We ran r²SCAN on ordered AlAs₀.₈₇₅Sb₀.₁₂₅ in Pm (+2.4% strain along [010], no Poisson relaxation) and found that its average nearest-neighbor distance ⟨dNN⟩ is 2.482 Å, its d_min(Sb–first shell) is 2.618 Å and its d_max from Sb to its first coordination shell is 2.649 Å.

When Cl₂N₂Pb₂Si in C2/m (under an applied pressure of 6 GPa) is calculated with HSE06@PBE, the calculated Eg is 2.97 eV.

We ran PBEsol on ordered Cd₀.₅Mg₀.₅Pt₂ in P6̄ and found that its calculated Eg is 0.00 eV.

When the lead mercury zinc telluride PbHgZnTe₃ in P3m1 is calculated with PET-OMAD-S (machine-learned potential), the enthalpy of formation is -0.19 eV atom⁻¹.

When ilmenite-type NaNbO₃ is calculated with PET-OMat-S (machine-learned potential), the volume is 13.5 Å3/atom. In the lab, NaNbO3 (R-3) shows a volume of 12.83 Å³/atom (diffraction).

When Co6PtPd in P4/mmm is calculated with EAM (force field), the elastic stiffness constant C44 is 89.86 GPa, the Hill-averaged Poisson ratio is 0.360, the longitudinal acoustic velocity (polycrystalline average) is 4.828 km/s, the speed of sound (shear waves, polycrystal) is 2.256 km/s and the Debye characteristic temperature from elastic data is 329.8 K.

When ordered Al₀.₅Ga₀.₅N in R3̄m is calculated with PBE, the calculated Eg is 2.14 eV.

We ran BLYP on ordered MoGe₀.₅Si₁.₅ in Amm2 (remark: doubtful) and found that its D(E) averaged from about 0.2 eV below to about 0.2 eV above EF is 0.119 states/eV per atom.

We ran PBE on ordered Mn₃Sn₀.₅Ge₀.₅ in P4/mmm (+1.5% strain along [100], no Poisson relaxation) (remark: not the ground state) and found that its calculated Eg is 0.00 eV.

When MnO2 in Pnnm (+3% uniaxial strain along [001]) is calculated with MACE-MPA-0 (machine-learned potential) (remark: doubtful), the E_strained − E_unstrained is 7.335 meV/atom and the uniaxial stress σ (positive in tension) is 8.010 GPa.

When Cu2MgSnS4 in I-4 (+2% biaxial strain in the (001) plane) is calculated with PBE, the calculated Eg is 0.19 eV. In experiments on Cu2MgSnS4 (I-4), the band gap is 1.55 eV (film, optical absorption).

We ran rVV10 on MnMgCl2Br2 in C2/m and found that its net magnetization is 0.83 μB per atom.